With GW (G0W0@HSE06), we obtain for MgIn₂SnO₆ (space group P-3m1, no. 164) (constrained to the MgGa₂SnO₆ lattice) an onset of the high-absorption region (α ≥ 10/μm) of 4.395 eV, a R at 589 nm of 10.20 %, a refractive index n (λ = 589 nm) of 1.939, a k at 589 nm of 0.000, a refractive index n (λ = 193 nm) of 1.982 and a k at 193 nm of 0.460.
Calculations on ZrTaW (space group Imma, no. 74) with LAK yield an average DOS within approximately ±0.2 eV of the Fermi level of 1.229 states/eV per atom.
Calculations on AlPb2TaO6 (space group Fm-3m) with hybrid DFT (HSE06) yield a theoretical min. direct gap of 3.773 eV.
Calculations on C₈H₁₂S₄ (space group P-1, no. 2) (at 3 GPa) with B1WC yield a theoretical band gap of 2.50 eV.
Calculations on Pd₉AlSn₂ (space group P4/mmm, no. 123) with DFT (r2SCAN) yield a formation energy per atom of -0.53 eV atom⁻¹.
Calculations on Co₄Cu₃ (space group I4/mmm, no. 139) with DFT (PBEsol) yield a formation energy per atom of 0.10 eV atom⁻¹.
With DFT (PBEsol), we obtain for ordered In₀.₂Al₀.₈P₀.₈As₀.₂ (space group I-4, no. 82) (constrained to the GaAl₄P₄As lattice) a C33 of 131.2 GPa, a C44 of 55.23 GPa, a ν (Hill average) of 0.312, a polycrystalline P-wave velocity of 6.700 km s⁻¹, an isotropic aggregate VS of 3.504 km s⁻¹ and a θD from the mean sound velocity of 423.9 K.
With optB86b-vdW, we obtain for CrPt5 (space group P4/mmm) an average DOS within approximately ±0.2 eV of the Fermi level of 1.247 states/eV per atom, a spin polarisation of the electronic states near the Fermi level of 4.39 % and a largest on-site spin moment of 0.428 μ_B.
Calculations on FeCoPd₄Pt₁₀ (space group C2/m, no. 12) with EAM (force field) yield a bulk modulus K of 237 GPa.
In experiments on unstrained TaS2 (Fmm2), the volume is 35.06 Å³/atom (diffraction). Calculations on TaS2 (space group R-3m) (-1% uniaxial strain along [11-20]) with BEEF-vdW yield a volume of 21.2 Å³ per atom.
Calculations on Nb4Zn3 (space group P6/mmm) with DFT (PBEsol) (remark: without LO-TO splitting) yield a highest phonon wavenumber at q = 0 (without LO–TO splitting) of 301 cm^-1.
With HSE06+D3(BJ), we obtain for ZrTaSTe₃ (space group P3m1, no. 156) a volume of 24.1 Å³ per atom.
Calculations on Eu₂HgSeTe₂ (space group I4/mmm, no. 139) with DFT (PBEsol) yield a volume of 30.2 Å³ per atom.
With HSE06+D3, we obtain for C₈H₇BrS₂ (space group P-1, no. 2) a volume of 12.7 Å³ per atom.
With DFT (PBEsol), we obtain for ordered Mg₀.₇₅Cd₀.₂₅F₂ (space group Cmmm, no. 65) (biaxial ε∥ = +3%, (100) plane) a lowest zone-center optical phonon frequency (negative if imaginary) of 83.10 cm^-1, a one-third of the trace of the high-frequency dielectric tensor of 2.159 and a mean long-wavelength refractive index of 1.469.
With r2SCAN+D3(BJ), we obtain for Sn2PtS4Se2 (space group C2/m) a directionally averaged hole effective mass (harmonic mean) of 0.489 m_e.